1. SrAgP (#194): TM volume 22.7 Å³ per atom [measured: volume = 23.09 Å³/atom (diffraction)]
2. Au: DFT-HSE06 volume 17.6 Å³ per atom [measured: volume = 16.88 Å³/atom (293 K, diffraction)]
3. Co2NiPt3Cu6 (C2/m): DFT-r2SCAN volume 12.6 Å³ per atom
4. In3Al3P2As4 (#156): MACE-MPA-0 (machine-learned potential) volume 25.3 Å³ per atom
5. WMoIrCo (#47): DFT-r2SCAN volume 13.9 Å³ per atom
6. BaAu2InS4 (#23): HISS volume 24.6 Å³ per atom
7. ScZrRu2 (#225): DFT-PBEsol volume 16.4 Å³ per atom
8. perovskite RbCaH3: DFT (LDA) volume 17.1 Å³ per atom [measured: volume = 18.80 Å³/atom (diffraction)]
9. ZnSc2SnN4 (I-4): PET-MAD-S 1.6+D3(BJ) (machine-learned potential) volume 13.8 Å³ per atom
10. CuAu-ordered GaAlAs2 (P-4m2): mBEEF volume 22.7 Å³ per atom
11. HfAlSe (P4/nmm): optB88-vdW volume 19.5 Å³ per atom
12. GaAlAsSb (P3m1): PET-MAD-S 1.6 (machine-learned potential) volume 25.9 Å³ per atom
13. PdPtAg2 (#22): DFT-HSE06 volume 16.2 Å³ per atom
14. SrIr2As2 (#139): rev-vdW-DF2 volume 20.3 Å³ per atom
15. Ba4Zn4SiGePb2 (#44): HISS volume 30.2 Å³ per atom
16. LaCu2BiO2Se2 (#99): AM05 volume 17.2 Å³ per atom